Calculated properties

CaC2-type strontium acetylide; PBEsol; volume 18 Å³/atom [experiment: volume 19.09 Å³/atom (diffraction)]